NbWSe₄ (niobium tungsten selenide) (P-6m2, #187) was studied in rev-vdW-DF2, where its density equals 7.679 g/cm³, its mean distance to the nearest neighbour equals 2.569 Å, its lattice constant a equals 3.375 Å, its lattice constant c equals 12.99 Å and its mean distance from the Se site to its 3 nearest neighbours equals 2.569 Å.
VWO₅ (vanadium tungsten oxide) (I4mm, #107) was studied in PBEsol, where its volume equals 16.5 Å³/atom.
orthorhombic zinc monoarsenide (under uniaxial strain of -1.2% in the [010] direction) was studied in PBE, where its volume equals 19.9 Å³/atom. Experimentally, unstrained ZnAs (Pbca) has a volume of 19.49 Å³/atom (300 K, diffraction).
Within LDA, MnTaSe2Te2 (P-6m2) (remark: not the ground state) is found to have a net moment of 0.44 μB/atom.
Within PBE, Li₆ZnO₄ (lithium zinc oxide) (P4₂/nmc, #137) ((001) in-plane biaxial strain of +1.5%) is found to have a strain normal to the (001) plane of -0.747 %.
Within PET-MAD-S 1.6 (machine-learned potential), Mg₂SSe (P3m1, #156) is found to have an energy of formation of -1.57 eV/atom.
KCo₂Ga₉ intermetallic (P6/mmm, #191) was studied in LAK (remark: doubtful: it includes the strain energy of another functional's geometry), where its energy of formation equals -0.16 eV/atom.
Within rSCAN, AgAl₇ intermetallic (P-6m2, #187) is found to have a density of states within about 0.2 eV of the Fermi level of 0.368 states/eV per atom.
Within SevenNet-l3i5 (machine-learned potential), Cs₂Pb₂H₃Br₃ (Pmm2, #25) (remark: doubtful: it relaxed to a cell whose proportions differ from the given one's by over 8%) is found to have a volume of 37.8 Å³/atom.
Within optB86b-vdW, Ta₃Ge₄Si₂ (C2, #5) (shear strain of +2.25% between the [010] and [001] directions) is found to have a density of states within about 0.2 eV of the Fermi level of 0.385 states/eV per atom.
W₂Mo₅ intermetallic (C2/m, #12) (under uniaxial strain of -1.5% in the [001] direction) was studied in EAM (force field), where its energy relative to the unstrained cell equals 3.991 meV/atom and its uniaxial stress, positive in tension equals -5.404 GPa.
Ru2CoNiSi8 (P4mm) (at 12 GPa) was studied in PBE, where its change in volume equals -6.266 %.